{"formula": "B1 hafnium(IV) carbide", "xc": "DFT-PBE", "remark": "without LO-TO splitting", "highest phonon wavenumber at q = 0 (without LO–TO splitting) [cm^-1]": 428}
{"formula": "Bi2TaSbO8", "sg": "Immm", "xc": "MACE-MPA-0 (machine-learned potential)", "average volume per atom [Å3/atom]": 14.7}
{"formula": "orthorhombic ordered In0.75Ga0.25P", "sg": "Amm2, No. 38", "experimental value": "In0.75Ga0.25P (P63mc): band gap 1.6 eV (nanostructure, 10 K, photoluminescence assigned to band-to-band emission)", "xc": "HSE06@PBE", "theoretical E_gap [eV]": 1.34}
{"formula": "orthorhombic Ba3Ti2SnO9", "sg": "Cmmm, No. 65", "xc": "SevenNet-l3i5 (machine-learned potential)", "E_f [eV/atom]": -2.78}
{"formula": "cubic Pb2MgIrO6", "sg": "Fm-3m, No. 225", "xc": "MACE-MPA-0 (machine-learned potential)", "remark": "without LO-TO splitting", "highest phonon wavenumber at q = 0 (without LO–TO splitting) [cm^-1]": 699}
{"formula": "orthorhombic CrTaSe4", "sg": "Cmmm, No. 65", "xc": "PET-OMat-S (machine-learned potential)", "average volume per atom [Å3/atom]": 22.6}
{"formula": "trigonal ScGe2BiSe5", "sg": "P3m1, No. 156", "case": "+2% biaxial strain in the (0001) plane", "xc": "rev-vdW-DF2", "lattice strain perpendicular to the (0001) planes [%]": -1.967}
{"formula": "Y6TaNbO14", "sg": "C2/m", "case": "-0.75% biaxial strain in the (010) plane", "xc": "DFT-PBE", "unit cell dimension a [Å]": 10.46, "lattice constant b [Å]": 7.495, "cell parameter along the c axis [Å]": 7.452, "crystallographic density D_x [g/cm3]": 5.863, "average nearest-neighbor distance ⟨d_NN⟩ [Å]": 2.100, "smallest first-neighbour distance of yttrium [Å]": 2.204}